{"compound": "monoclinic K2AuAgS2", "space_group": "No. 12", "method": "DFT (PBEsol)", "volume per atom [A^3/atom]": 30.5}
{"compound": "ScIn3", "space_group": "Fm-3m", "method": "DFT-LDA", "volume per atom [A^3/atom]": 22.6, "measured": "ScIn3 (Pm-3m): volume 22.18 Å³/atom (diffraction)"}